r2SCAN meta-GGA predicts that hexagonal YO₃H₃ has an average volume per atom of 8.6 Å³/atom. Experiment gives it a volume of 8.59 Å³/atom (diffraction). r2SCAN meta-GGA predicts that Ti₂CN (I4₁/amd) has a theoretical density of 5.16 g/cc, an E_hull (compound itself excluded from the hull) of -7 meV atom⁻¹, a cohesion energy of 6.95 eV/atom and a DOS at EF of 0.31 per eV per atom. r2SCAN meta-GGA gives AsF₃ (Pna2₁) a heat of formation of -2.26 eV/atom. r2SCAN meta-GGA gives VNaO₃ (R3c) (remark: without LO-TO splitting) a highest Γ-point phonon frequency of 935 1/cm. r2SCAN+rVV10 gives CdBiAgSe₃ (Imm2) a heat of formation of -0.42 eV/atom. r2SCAN, from the optical spectrum gives PtLi₂H₂ (I4/mmm) (wavelength: 633, thickness: 10) a plasma frequency ωp of the free electrons of 4.28 eV. at 0 K, r2SCAN gives MoO₂Cl₂ (Pna2₁) a max. clamped EO coefficient rij of 8.69 pm/V, a maximum clamped electro-optic figure of merit n³r of 62.8 pm/V and a best-direction ratio of clamped n³r to the dielectric constant along the field of 11.36 pm/V. HSE06 hybrid DFT gives ZrAsBr (Pmmn) a theoretical smallest valence-to-conduction band separation at the same k-point of 0.98 eV. r2SCAN+rVV10 gives MgKSiP₂ (C2/m) a magnetic moment of 0.00 μB/atom. r2SCAN meta-GGA gives Cs2SrCl4 (I-42d) an electronic dielectric constant of 2.74. DFT (PBEsol) predicts that WSi (P2₁3) has a magnetic moment of 0.00 μB/atom. r2SCAN meta-GGA predicts that MgZn2P2 (Pmn21) has a theoretical density of 3.69 g/cc, an E_hull (compound itself excluded from the hull) of 33 meV atom⁻¹ and a cohesion energy of 2.74 eV/atom. DFT (PBEsol) gives AlTlK₂Te₄ (I-42m) a theoretical density of 5.23 g/cc. r2SCAN meta-GGA predicts that Ag₂Ca (Fd-3m) has an average volume per atom of 22.1 Å³/atom. As measured, Ag2Ca (Imma) has a volume of 23.05 Å³/atom (diffraction). r2SCAN meta-GGA predicts that CoAs₂O₆ (P-31m) has a heat of formation of -1.31 eV/atom. r2SCAN+rVV10 gives In₅HgNi₆ (Pmm2) a magnetic moment of 0.00 μB/atom. HSE06 hybrid DFT predicts that AlNaH₄ (I4₁/a) has an average volume per atom of 11.4 Å³/atom. As measured, it has a volume of 11.92 Å³/atom (diffraction). HSE06 hybrid DFT gives Sn₂SiS₄ (C2/c) a theoretical smallest valence-to-conduction band separation at the same k-point of 2.22 eV. In the lab, Sn2SiS4 (monoclinic, P21/c) shows a band gap of 2.0 eV. r2SCAN+rVV10 gives ZrTeS (P-3m1) a magnetic moment of 0.00 μB/atom. r2SCAN meta-GGA gives CuAu5 (P-62m) a theoretical density of 17.30 g/cc, an E_hull (compound itself excluded from the hull) of 31 meV atom⁻¹ and a DOS at EF of 0.30 per eV per atom. DFT (PBE) predicts that Bi₂Au₃Na (P3m1) has an average volume per atom of 26.2 Å³/atom. r2SCAN meta-GGA gives TcLiO₄ (Cmcm) an electronic dielectric constant of 3.08, a lowest optic-mode frequency ω_opt,min of 85 1/cm, a highest Γ-point phonon frequency including LO–TO splitting of 1004 1/cm and a ν(Li) for oscillation in unison with its own images of 300 1/cm. r2SCAN meta-GGA predicts that CrHoO₄ (I4₁/a) (remark: 4f moments left out; the magnetic order is undecided) has a maximum on-site magnetic moment of 0.78 μB, a saturation magnetisation μ_0M_s of 0.17 T and an E(lowest non-FM order) − E(FM) of 1 meV per magnetic atom. r2SCAN meta-GGA gives PaBO₄ (I4₁/amd) a theoretical Kane energy at the minimum direct band gap of 0.00 eV.